chalcopyrite ZnSiAs2 (I-42d) by AMSET without the carriers' screening of phonons (r2SCAN's bands fitted to HSE06's, with spin-orbit coupling) -> AMSET-calculated electron mobility μe at 600 K 208 cm2/V·s, maximum n-type power factor at 600 K (AMSET) 65.5 μW/(cm K²), n-type Seebeck coefficient S (10¹⁹ cm⁻³, 600 K, AMSET) -384 μV K⁻¹, zT_max (n-type, 600 K, assumed κ_lat) 1.69, electron drift mobility along the second-best axis at T = 600 K from AMSET 213 cm2/V·s, polar optical phonon scattering rate of electrons in the pure crystal at 600 K 21.3 per ps
tetragonal ordered Hf0.8Zr0.2N (I4/m, no. 87) by PBEsol -> electrical resistivity at 300 K 12.4 micro-ohm cm
orthorhombic CsErZnTe3 (Cmcm, no. 63) by Boltzmann equation in r2SCAN+rVV10 -> proportion of κ_lat due to interband phonon tunnelling at 300 K (r2SCAN with vdW interactions) 6.27 %, ratio of κL in the most conductive direction to that in the least conductive at 300 K (Boltzmann transport, r²SCAN) 3.92, lattice thermal conductivity along the least conductive direction at 300 K (BTE, r2SCAN) 0.48 W/(m K), average frequency-normalised phonon broadening at 300 K from r2SCAN including dispersion interactions 2.1 %, orientation-averaged phonon thermal conductivity at 300 K from r²SCAN Boltzmann transport calculations 1.19 W/(m K)
monoclinic ordered SiTe0.5Se0.5 (Pm, no. 6), (1 0 -1) facet by r2SCAN+rVV10 (remark: perhaps lowered by a distortion) -> E_surf 0.32 J/m²
tetragonal Ag2BeSnS4 (I-4, no. 82) by HSE06 -> calculated smallest direct gap 2.08 eV
L10 MnPd by r2SCAN, at 300 K with vibrations -> vibrationally corrected r²SCAN volume at 300 K 14.88 Å^3/atom; vs experiment: volume 14.84 Å³/atom (diffraction)
monoclinic Ta6Nb5 (C2/m, no. 12) by r2SCAN+rVV10, for the best-conducting or the mean polarisation (remark: above a zero of ε1 at 2.12 eV that is too damped to count) -> Epl of the lowest plasmon mode (best-conducting or average polarization) 21.75 eV
orthorhombic ordered Mg0.5Hg0.5Se (Pmn21, no. 31) by r2SCANh -> volume 27.6 Å^3/atom
monoclinic ordered Mg0.4Cd0.2Zn0.4Se (C2, no. 5), temperature: 900, bands: hse06, carriers: electrons, doping: 19 by r2SCAN's bands fitted to HSE06's (with spin-orbit coupling) -> Eg of the adopted band structure in HSE06 with spin-orbit interaction 2.53 eV
monoclinic Y2Te4O11 (C2/c, no. 15) by PBE0 -> optical permittivity ε_opt 4.07, minimum optical phonon frequency at q = 0 39 cm^-1, highest Γ-point phonon frequency including LO–TO splitting 838 cm^-1
monoclinic Cs3LuI6 (C2, no. 5), (0 2 1) facet by r2SCAN+rVV10 -> E_surf 0.13 J/m²
Er3InN (Pm-3m), (210) surface by PBEsol -> workfunction 3.32 eV
PuNi3-type YIr3, (01-18) facet by r2SCAN -> E_surf 2.11 J/m²
Dy2Te4O11 (C2/c) by HSE06 (remark: 4f levels left out) -> calculated smallest direct gap 4.82 eV, calculated E_gap with SO coupling 4.69 eV
wolframite indium tantalate, temperature: 300, mass of: In, mass: 45.0 by Boltzmann equation in r2SCAN, with In's mass set to 45 -> relative coherence contribution to the lattice thermal conductivity at 300 K (BTE, r2SCAN, one element's mass changed) 2.93 %, Γ_4ph/Γ_total of heat-carrying phonons at 300 K (r2SCAN, BTE, mass of one element changed) 3.4 %, mean free path Λ50 at which the normalized cumulative κ_lat reaches 0.5 (r²SCAN BTE, one element's mass modified, T = 300 K) 60.9 nm, lattice thermal conductivity along the a axis at 300 K from the Boltzmann transport equation in r2SCAN with the atomic mass of one element changed 12.14 W/(m K), b-axis lattice thermal conductivity at 300 K (BTE, r2SCAN) with the atomic mass of one element changed 9.10 W/(m K), κL along c at 300 K (r2SCAN BTE, mass of one atomic species changed) 15.79 W/(m K)
tetragonal calcium nickel nitride (P42/mmc, no. 131) by a learned potential, at 300 K with vibrations, on a structure that the potential relaxed and DFT didn't -> MLIP atomic volume at 300 K with phonon contributions 14.94 Å^3/atom; vs experiment: volume 14.98 Å³/atom (diffraction)